Calculated properties

Q: What does PBE give for a (001) slab of B20 BeAu (11.6 Å thick)?
A: The E$_{vac}$ − E$_{F}$ is 4.16 eV.

Task: estimate the r2SCAN result for a (111) film of Cu (about 10 Å thick, with Sb for the outermost Cu).
Answer: E$_{vac}$ − E$_{F}$ 3.51 eV

Task: estimate the PBEsol result for a (11$\bar{2}$0) slab of Ti$_{2}$CS MAX phase (4.7 Å thick).
Answer: E$_{vac}$ − E$_{F}$ 3.89 eV

Q: What does PBE give for a thin (010)-oriented layer of CoTe$_{2}$ (slab thickness of about 9 Å)?
A: The E$_{vac}$ − E$_{F}$ is 4.71 eV.

Q: What does PBEsol give for a (100) slab of MnP-type PtSi (8.4 Å thick)?
A: The E$_{vac}$ − E$_{F}$ is 5.01 eV.
Experiment gives PtSi (Pnma) a work function of 5.4 eV (approximate mid-value of reported values).

Task: estimate the optB88-vdW result for a (101) slab of CuAl2-type NiTa$_{2}$ (9.6 Å thick).
Answer: E$_{vac}$ − E$_{F}$ 4.01 eV

Q: What does PBE give for a (010) slab of MoWC$_{2}$S$_{2}$ (Cm) (3.7 Å thick)?
A: The E$_{vac}$ − E$_{F}$ is 5.22 eV.

Q: What does PBE give for an atomically thin sheet of 6R-TaS$_{2}$ (layer count 3)?
A: The E$_{vac}$ − E$_{F}$ is 5.09 eV.
In experiments on TaS2 (P63/mmc), the work function is 5.6 eV.

Task: estimate the r2SCAN result for a (001) slab of Al$_{12}$Mo (Im$\bar{3}$) (3.8 Å thick).
Answer: E$_{vac}$ − E$_{F}$ 4.23 eV

Q: What does PBEsol give for Pb substituting for In in a sheet of InGaSe2 (1 in 9) (remark: doubtful)?
A: The E$_{vac}$ − E$_{F}$ is 4.76 eV.

Q: What does PBEsol give for a (100) slab of MnP-type NiGe (10.6 Å thick)?
A: The E$_{vac}$ − E$_{F}$ is 4.72 eV.

Q: What does PBEsol give for a (001) slab of Sn$_{4}$Pd (Ccce) (9.6 Å thick)?
A: The E$_{vac}$ − E$_{F}$ is 4.44 eV.

Task: estimate the PBE result for a (110) slab of cubic FeVSb (10.1 Å thick) (remark: doubtful).
Answer: E$_{vac}$ − E$_{F}$ 4.22 eV

Q: What does LDA give for a (11$\bar{2}$0) slab of Ti$_{2}$SiGe (P$\bar{6}$m2) (3.5 Å thick)?
A: The E$_{vac}$ − E$_{F}$ is 4.42 eV.

Q: What does LDA give for the (101) surface of C16 Zr2Ni (I4/mcm) (6.0 Å film)?
A: The E$_{vac}$ − E$_{F}$ is 3.83 eV.

Q: What does PBE+SOC give for an atomically thin sheet of ZrSeTe (P3m1) (layer count 2) (remark: doubtful)?
A: The E$_{vac}$ − E$_{F}$ is 4.86 eV.

Q: What does PBEsol give for a thin (11$\bar{2}$0)-oriented layer of BaSi$_{2}$ (slab thickness of about 10 Å)?
A: The E$_{vac}$ − E$_{F}$ is 3.11 eV.

Task: estimate the PBEsol result for a (001) slab of Pd (Fd$\bar{3}$m) (8.4 Å thick).
Answer: E$_{vac}$ − E$_{F}$ 5.04 eV
Measurements on Pd (Fm-3m) find a work function of 5 eV (polycrystal, preferred literature value).

Task: estimate the PBEsol result for the (11-20) surface of Ca2N (R-3m) (3.6 Å film) (remark: doubtful).
Answer: E$_{vac}$ − E$_{F}$ 2.09 eV
As measured, Ca2N (R-3m) has a work function of 2.6 eV (photoemission).

Q: What does PBEsol give for the (110) surface of Ti (Fm-3m) (10.0 Å film)?
A: The E$_{vac}$ − E$_{F}$ is 3.40 eV.
Measurements on Ti (P63/mmc) find a work function of 4.33 eV (clean surface in vacuum).

Task: estimate the PBEsol result for the (110) surface of MnCoPdNi (Pmm2) (6.4 Å film).
Answer: E$_{vac}$ − E$_{F}$ 4.86 eV

Q: What does PBEsol give for a (0001) slab of TiCoO$_{3}$ (R$\bar{3}$) (13.8 Å thick)?
A: The E$_{vac}$ − E$_{F}$ is 4.77 eV.

Task: estimate the PBE result for a (11$\bar{2}$0) slab of WC-type NbN (7.4 Å thick).
Answer: E$_{vac}$ − E$_{F}$ 4.05 eV
Measurements on NbN (phase not stated) find a work function of 3.92 eV.

Task: estimate the PBEsol result for a (001) slab of Fe$_{2}$As (P4/nmm) (11.6 Å thick).
Answer: E$_{vac}$ − E$_{F}$ 3.96 eV

Q: What does r2SCAN give for an atomically thin sheet of Sn$_{2}$GeTeSe$_{5}$ (remark: doubtful)?
A: The E$_{vac}$ − E$_{F}$ is 5.34 eV.

Q: What does PBEsol give for a (010) film of PdAuSn8 (about 12 Å thick (on the ordered crystal's own axes))?
A: The E$_{vac}$ − E$_{F}$ is 4.09 eV.

Task: estimate the PBE result for the (010) surface of FeCoB (Ima2) (10.0 Å film).
Answer: E$_{vac}$ − E$_{F}$ 3.38 eV

Q: What does PBEsol give for a (110) slab of NiPdSi$_{2}$ (P4mm) (9.1 Å thick)?
A: The E$_{vac}$ − E$_{F}$ is 4.83 eV.

Task: estimate the AM05 result for a (100) slab of ZrGe (Pnma) (14.2 Å thick).
Answer: E$_{vac}$ − E$_{F}$ 2.73 eV

Q: What does LDA give for a (010) slab of NiSi (Pmmn) (8.1 Å thick)?
A: The E$_{vac}$ − E$_{F}$ is 5.13 eV.
In experiments on NiSi (Pnma), the work function is 4.84 eV.

Q: What does PBE give for the (100) surface of ZrTiGeSi3 (C2) (4.3 Å film)?
A: The E$_{vac}$ − E$_{F}$ is 3.95 eV.

Q: What does PBE give for a (100) slab of FeNi (C2/m) (8.2 Å thick)?
A: The E$_{vac}$ − E$_{F}$ is 4.90 eV.